DFT results

With r²SCAN, we obtain for CdIn2SnAs4 (I-42m) a V/N of 28.4 Å^3/atom.

Calculations on stannite Cu2CdSnSe4 with r²SCAN yield a V/N of 24.5 Å^3/atom. In the lab, it shows a volume of 24.26 Å³/atom (diffraction).

Calculations on L10 TiGa with r2SCAN+rVV10 yield a V/N of 15.3 Å^3/atom.

Calculations on Ag2BeGeSe4 (I-4) with r²SCAN yield a V/N of 23.0 Å^3/atom.

Calculations on KScSiO4 (Pnma) with r²SCAN yield a V/N of 13.0 Å^3/atom.

Calculations on TaNiP (Pnma) with r²SCAN yield a V/N of 12.7 Å^3/atom.

Calculations on Pb6S5 (C2/m) with r2SCAN+rVV10 yield a V/N of 27.3 Å^3/atom.

Calculations on Ni2ZnGe (Fm-3m) with r2SCAN+rVV10 yield a V/N of 11.7 Å^3/atom.

With r²SCAN, we obtain for VMn2PdP2 (Pmc21) a V/N of 13.7 Å^3/atom.

Calculations on NbAu (P4/nmm) with r²SCAN yield a V/N of 17.8 Å^3/atom.

With r²SCAN, we obtain for Th2GeN2 (I4/mmm) a V/N of 21.5 Å^3/atom.

With optB86b-vdW, we obtain for Tb3ThC2 (R-3m) a V/N of 22.9 Å^3/atom.

Calculations on V7W (R-3m) with r²SCAN yield a V/N of 13.7 Å^3/atom.

With r²SCAN, we obtain for CaRu2Ga3 (Cmcm) a V/N of 18.0 Å^3/atom.

With r2SCAN+rVV10, we obtain for YCrB4 (Pbam) a V/N of 9.8 Å^3/atom. Experiment gives it a volume of 9.87 Å³/atom (diffraction).

With r²SCAN, we obtain for Ta6W3Mo (P2_1/m) a V/N of 17.0 Å^3/atom.